Computed values

At the r2SCAN+rVV10 level, I at the Te position (site 1 of 2) in SnTe2 (tin ditelluride) in P63mc, no. 186 (substituted fraction x = 1/16) shows a length of lattice vector a of 4.143 angstrom, a lattice constant c of 13.16 angstrom, a doped-site bond distance d_avg, averaged over the 3 nearest neighbours of 3.158 angstrom and a relative change in volume per atom of 2.548 %.
According to PBEsol, a W3B(010) slab in Cmcm, no. 63 (9.2 Å thick film) has an electron work function of 5.09 eV.
At the PBE0 level, K2NiF4-type dicalcium silicate shows a theoretical largest E_g near the Fermi energy of 6.881 eV and a theoretical E_LUMO − E_HOMO of 6.881 eV.
At the HSE06 level, a Zr8Au(101) slab in I4/mmm, no. 139 (11.6 Å thick film) (remark: doubtful: it includes the strain energy of another functional's geometry) shows a surface formation energy of 1.72 J m⁻².
At the PBEsol level, TiV3C2P2 in P3m1, no. 156 (remark: doubtful: the average over energy may be far from the value at the Fermi level itself, and can even change the other way) shows a density of electronic states g(E) within roughly 0.4 eV on either side of the Fermi level of 0.385 states/eV per atom.
According to PBEsol, HfVTa4Si4 in P4/m, no. 83 has a V/N of 15.4 Å3/atom.
At the r²SCAN level, a La6In2N(111) slab in Fm-3m, no. 225 (5.8 Å thick film) shows a density of electronic states g(E) within roughly 0.2 eV on either side of the Fermi level of 1.326 states/eV per atom.
At the MACE-MPA-0 (machine-learned potential) level, CsCl-type LaAg in Pm-3m shows a V/N of 28.1 Å3/atom. In the lab, it shows a volume of 26.58 Å³/atom (diffraction).
At the PET-OMAD-S (machine-learned potential) level, Cu3AuAg2In4Sn2 in Fmm2, no. 42 shows a transverse wave speed c_T in a polycrystalline solid of 1.466 km s⁻¹ and a Debye temperature derived from elastic moduli of 180.6 K.
According to r²SCAN, pyrochlore lutetium titanate has a length of lattice vector a of 10.03 angstrom, a ρ_calc of 7.351 g/cm^3, a ⟨d_NN⟩ of 2.013 angstrom and a mean separation ⟨d⟩ between titanium and its 6 closest neighbors of 1.954 angstrom. Measurements on Lu2Ti2O7 (Fd-3m) find a = 10.011 Å and a density of 7290 kg/m³.
According to PET-OMat-S (machine-learned potential), Cl substituting for S in Y2S2Se in Immm (1 in 14) has a substitution energy E_sub of -0.22 eV.
At the PBEsol level, a (110) surface slab of CrRh4 (~13 Å slab cut parallel to {210} of the cubic parent structure, with Ir occupying the outermost Rh sites) shows a ⟨d_NN⟩ of 2.543 angstrom, a height difference Δz between the highest and lowest atoms of 11.32 angstrom and a nearest-neighbor distance between a substituted site and the rest of the film of 2.449 angstrom.
At the HSE06 level, an Ac2Cu2O5(110) slab in C2/m, no. 12 (7.8 Å thick film) shows a theoretical lowest direct band-gap energy E_dir of 1.964 eV.
According to PBEsol, Cl at the P position in Ba4GeP in P4/mmm, no. 123 (substituted fraction x = 1/4) has a length of lattice vector a of 5.471 angstrom, a lattice constant c of 7.702 angstrom, a doped-site bond distance d_avg, averaged over the 8 nearest neighbours of 3.497 angstrom and a relative change in volume per atom of 0.599 %.
At the r²SCAN level, a neutral missing Ti atom (next to 8 Ti) in Ti5Nb2Au in I4/mmm, no. 139 (supercell of 32 atoms) shows an average outward movement of the atoms coordinating the defect site of -0.104 angstrom and a largest atomic shift in the host crystal of 0.148 angstrom.
According to TPSS, Re at the Mo position in NbMoCr4 in F-43m, no. 216 (substituted fraction x = 1/4) (remark: doubtful: it includes the strain energy of another functional's geometry) has a substitution energy E_sub of -0.16 eV.
According to r²SCAN, Zr substituting for Nb in 2H-NbSe2 in P63/mmc (1 in 8) (remark: doubtful: it includes the strain energy of another functional's geometry) has a substitution energy E_sub of -0.98 eV.
According to MACE-MPA-0 (machine-learned potential), the (100) surface of SrTcO3 in C2/m (12.2 Å film) has a surface formation energy of 0.58 J m⁻².
At the r2SCAN+rVV10 level, CaLa2Ag2Al7 in R3m, no. 160 shows a density of electronic states g(E) within roughly 0.4 eV on either side of the Fermi level of 0.403 states/eV per atom.
At the r²SCAN level, the (001) surface of Ru5AuGa6 in Immm (19.1 Å film) shows a theoretical VBM–CBM gap of 0.00 eV.
According to r²SCAN, Ni at the Li position in Li2Ba2ZrS5 in C2/m, no. 12 (substituted fraction x = 1/6) has a substitution energy E_sub of 2.13 eV.
According to HSE06, F substituting for N (next to 3 Hf, 2 Ti and 1 Zr) in Hf5ZrTi2N4 in P1 (1 in 12) has a substitution energy E_sub of 0.73 eV.
At the r²SCAN level, RhPdAu7 in Imm2, no. 44 shows an E_form of 0.03 eV per atom.
At the rigid-ion Morse (force field) level, α-PbO2-type GeO2 in Pbcn shows a Hill-averaged shear modulus G_H of 139.2 GPa, an E_VRH of 357.7 GPa, a Hill-averaged Poisson ratio of 0.285, a speed of sound (longitudinal, polycrystalline) of 8.643 km s⁻¹, a transverse wave speed c_T in a polycrystalline solid of 4.741 km s⁻¹ and a Debye temperature derived from elastic moduli of 746.9 K. Measurements on GeO2 (amorphous) find a Young's modulus of 43.1 GPa and a Debye temperature of 309 K (low-temperature limit). Measurements on GeO2 (amorphous, vitreous) find a Poisson's ratio of 0.197 (298 K). Measurements on GeO2 (rutile, P42/mnm) find a longitudinal speed of sound of 8.56 km/s (298 K) and a transverse speed of sound of 4.9 km/s (298 K). Measurements on GeO2 (tetragonal, P42/mnm) find a shear modulus of 150 GPa (isotropic average).